DFT results

HInO2 (Pmn21) | PET-OMAD-S (machine-learned potential) (remark: without LO-TO splitting) | highest optical phonon frequency at Γ: 1927 cm-1
CaB6 (Pm-3m) | PET-OMAD-S (machine-learned potential) (remark: without LO-TO splitting) | highest optical phonon frequency at Γ: 1257 cm-1 [observed: highest zone-centre phonon 1291 cm⁻¹ (13 K, Raman scattering)]
TiAgCuW (P4mm) | MACE-MPA-0 (machine-learned potential) (remark: without LO-TO splitting) | highest optical phonon frequency at Γ: 188 cm-1
MoWC (Pmn21) | PBEsol (remark: without LO-TO splitting) | highest optical phonon frequency at Γ: 711 cm-1
Lu (P63/mmc), +2% strain applied along the [0001] axis | PET-OMAD-S (machine-learned potential) (remark: without LO-TO splitting) | highest optical phonon frequency at Γ: 104 cm-1
LiNO3 (R-3c), +0.8% biaxial strain in the (0001) plane | PBEsol (remark: without LO-TO splitting) | highest optical phonon frequency at Γ: 1407 cm-1 [observed: unstrained LiNO3 (R-3c): highest zone-centre phonon 1385 cm⁻¹ (single crystal, polarized Raman spectroscopy)]
ZrVGe2 (P4/mmm) | PBEsol (remark: without LO-TO splitting) | highest optical phonon frequency at Γ: 310 cm-1
AlB2-type VB2 (P6/mmm) | PBEsol (remark: without LO-TO splitting) | highest optical phonon frequency at Γ: 934 cm-1
TiAl3-type NbGa3 | PBEsol (remark: without LO-TO splitting) | highest optical phonon frequency at Γ: 251 cm-1
BeZnSe2 (P3m1) | PBEsol (remark: without LO-TO splitting) | highest optical phonon frequency at Γ: 508 cm-1
Li2PdAl (F-43m) | PET-OMAD-S (machine-learned potential) (remark: without LO-TO splitting) | highest optical phonon frequency at Γ: 432 cm-1
ZrNbCN (I41md) | PBEsol (remark: without LO-TO splitting) | highest optical phonon frequency at Γ: 634 cm-1
CaCu5-type LaCu5 | PBEsol (remark: without LO-TO splitting) | highest optical phonon frequency at Γ: 248 cm-1
SrZn2Sb2 (P-3m1) | PBEsol (remark: without LO-TO splitting) | highest optical phonon frequency at Γ: 171 cm-1
MgAgP (F-43m) | LDA (remark: without LO-TO splitting) | highest optical phonon frequency at Γ: 233 cm-1
cubic perovskite CsHgF3 (Pm-3m), at 5 GPa | PBEsol (remark: without LO-TO splitting) | highest optical phonon frequency at Γ: 427 cm-1
NbTa2 (P-3m1), on the lattice of NbMo2 | PET-OMAD-S (machine-learned potential) (remark: without LO-TO splitting) | highest optical phonon frequency at Γ: 197 cm-1
CoAgAl3 (P3m1) | r2SCAN (remark: without LO-TO splitting) | highest optical phonon frequency at Γ: 376 cm-1
rocksalt SrSe | PBEsol (remark: without LO-TO splitting) | highest optical phonon frequency at Γ: 137 cm-1 [observed: zone-centre TO phonon 141 cm⁻¹]
NaCl-type HgS | PBEsol (remark: without LO-TO splitting) | highest optical phonon frequency at Γ: 147 cm-1 [observed: HgS (cinnabar, P3121): highest zone-centre phonon 347.6 cm⁻¹ (powder, Raman spectroscopy)]
cubic CdS (F-43m) | PBEsol (remark: without LO-TO splitting) | highest optical phonon frequency at Γ: 235 cm-1 [observed: CdS (F-43m): highest zone-centre phonon 246 cm⁻¹ (film, 4.1 nm, 100 K, in situ resonant Raman)]
rocksalt ZrN, (001) in-plane biaxial strain of -2% | r2SCAN (remark: without LO-TO splitting) | highest optical phonon frequency at Γ: 543 cm-1
WNb2CN2 (P-6m2) | SevenNet-l3i5 (machine-learned potential) (remark: without LO-TO splitting) | highest optical phonon frequency at Γ: 584 cm-1
KNbS2 (P63/mmc) | PET-OMAD-S (machine-learned potential) (remark: without LO-TO splitting) | highest optical phonon frequency at Γ: 396 cm-1